First-principles data

| Compound | Symmetry | System | Method | Remark | Top optical phonon [cm⁻¹] | experimental value |
|---|---|---|---|---|---|---|
| Ge1 Sb2 Se2 Te2 | #119 | - | PET-OMAD-S (machine-learned potential) | without LO-TO splitting | 152 | - |
| gamma-CuBr | #216 | +1.6% [110] uniaxial strain, lateral dimensions fixed | PET-MAD-S 1.6 (machine-learned potential) | without LO-TO splitting | 131 | unstrained CuBr (F-43m): highest zone-centre phonon = 135 cm⁻¹ (77 K, inelastic neutron scattering) |